Simulation summary

Formula, Space group, Theory, Remark, Pugh's ratio B/G, Compressional wave velocity [km s⁻¹], Transverse wave speed cT [km s⁻¹], Average speed of sound [km s⁻¹], Debye temperature θD [K], κ_min [W m-1 K-1], experiment
Sr₄Mg₃Ag, P4/mmm, r2SCAN, "metallic, and in good metals electrons carry most of the heat", 1.93, 3.48, 1.93, 2.14, 195, 0.38, -
inverse weberite MnVF₅·2H₂O, -, r2SCAN+U, -, 2.04, 5.73, 3.12, 3.48, 472, 1.4, -
Sn₂B₂O₅, P1, r2SCAN, -, 1.57, 4.43, 2.60, 2.88, 365, 0.97, -
rock-salt potassium bromide, -, r2SCAN+rVV10, -, 1.92, 3.26, 1.81, 2.01, 183, 0.36, "longitudinal speed of sound 3.051 km/s (rock salt, single crystal, 300 K, Hill average of single-crystal constants, ultrasonic pulse), transverse speed of sound 1.695 km/s (isotropic speed), Debye temperature 174 K (near absolute zero)"
FeCoIrGa, F4̄3m, r2SCAN, "metallic, and in good metals electrons carry most of the heat", 2.61, 5.23, 2.63, 2.95, 376, 1.1, -
Th2Zn17-type Sm₂Zn₁₇, -, r2SCAN, "metallic, and in good metals electrons carry most of the heat", 1.47, 4.77, 2.85, 3.15, 375, 0.93, -
alpha-strontium bromide, -, r2SCAN+rVV10, -, 1.89, 3.31, 1.84, 2.05, 193, 0.39, -
La₃Mg₃AuIn₂, P6̄2m, r2SCAN, "metallic, and in good metals electrons carry most of the heat", 2.26, 3.66, 1.93, 2.16, 212, 0.46, -